LiPt3CdZn3 (space group P-4m2), neutral point defect Va_Zn (next to 2 Cd, 2 Li, 6 Pt and 2 Zn), 32-atom cell, from the pure elements; SevenNet-l3i5 (machine-learned potential); E_f 1.60 eV
CdZnO2 (space group Pmc2_1); SevenNet-0 (machine-learned potential); mean atomic volume 14.6 Å³/atom
WSTe (space group P-3m1), sheet, 5 layers; PET-OMAD-S+D3(BJ) (machine-learned potential); cleavage energy 0.96 J/m2
CsICl2 (space group R-3m), (10-10) surface, 3.6 Å film; HSE06@PBE; calculated bandgap energy 4.04 eV
Fe2PCl (space group P4mm), sheet, 4 layers; rev-vdW-DF2; net spin moment 1.07 μB per atom
Sr3ZrTiRuO9 (space group P3m1); DFT-PBE; net spin moment 0.13 μB per atom
GeSi5N8 (space group I-4), neutral Si vacancy (site 1 of 2), 28-atom cell, from the pure elements; DFT-PBE; E_f 10.12 eV
TaNb3N4 (space group P-6m2); DFT (LDA); enthalpy of formation -1.55 eV per atom
wurtzite CdSe, (10-10) surface plane, 7.5 Å film; WC; IP 5.75 eV; vs measured: CdSe (wurtzite, P63mc): ionisation energy 6.62 eV (photothreshold)
MgCdZn2O4 (space group Amm2), point defect Ga_Cd, 1 in 4; DFT (LDA) (remark: doubtful: it includes the strain energy of another functional's geometry); ΔE_sub -1.75 eV
ZnWO4 (space group P2/c); DFT-PBEsol; mean atomic volume 11.0 Å³/atom; vs measured: volume 11.07 Å³/atom (293 K, diffraction)
CrB-type YbSi, neutral point defect Va_Yb, 32-atom cell; DFT (r2SCAN) (remark: doubtful: the average over energy may be far from the value at the Fermi level itself, and can even change the other way); electronic density of states near the Fermi level (within about 0.4 eV) 5.912 states/eV per atom
ZrTiN2 (space group P4/mmm), (110) surface plane, 6.7 Å film; DFT-PBE; electronic density of states near the Fermi level (within about 0.2 eV) 0.440 states/eV per atom
InAlN2 (space group P3m1), neutral Al vacancy, 36-atom cell; r2SCAN+D3(BJ); calculated max. energy gap near E_F 0.484 eV; calculated energy gap between occupied and unoccupied states 0.109 eV; vs measured: Al0.5In0.5N (alloy, wurtzite, P63mc): optical gap 2.56 eV (film, sputtered on sapphire, degenerate n-type 10^20-10^21 cm-3, Burstein-Moss shifted)
Zr2MoWTe16 (space group I422); DFT-PBE; mean atomic volume 31.3 Å³/atom
WNbS2Se2 (space group P3m1), neutral point defect Li_i, 24-atom cell, from the pure elements; PBE+D3(BJ); E_f -2.19 eV